Task: estimate the TPSS result for NbO4Y (P21) ((001)-plane biaxial strain: -1%).
Answer: computed smallest direct gap 2.722 eV
Measurements on unstrained NbO4Y (C2/c) find a band gap of 4.4 eV (transmittance).

Task: estimate the DFT-PBE result for PdCoGaAl (P4mm).
Answer: net magnetic moment 0.12 μB/atom

Q: What does DFT-r2SCAN give for F3MgNa (Pnma) ((001)-plane biaxial strain: +2.25%) (remark: without LO-TO splitting)?
A: The highest zone-center phonon frequency is 484 cm-1.

Task: estimate the DFT-PBE result for La2O6ScV (P4/mmm) (with the lattice vectors of La2ScAlO6).
Answer: net magnetic moment 0.20 μB/atom

Task: estimate the DFT-r2SCAN result for LaO6SrTaZn (F-43m) (remark: doubtful: it includes the strain energy of another functional's geometry).
Answer: formation energy -3.01 eV/atom

Task: estimate the DFT-PBEsol result for ThNi5 (P6/mmm).
Answer: computed band gap 0.00 eV
As measured, it has a band gap of 0 eV (Haucke compound, a metal, no gap).

Task: estimate the DFT-PBEsol result for MoO6W (P21) ((001)-plane biaxial strain: +1%) (remark: doubtful).
Answer: hole mass (harmonic mean over directions) 1.861 m_e

Q: What does DFT-PBE give for Ni2OsSn7 (Fmm2)?
A: The net magnetic moment is 0.00 μB/atom.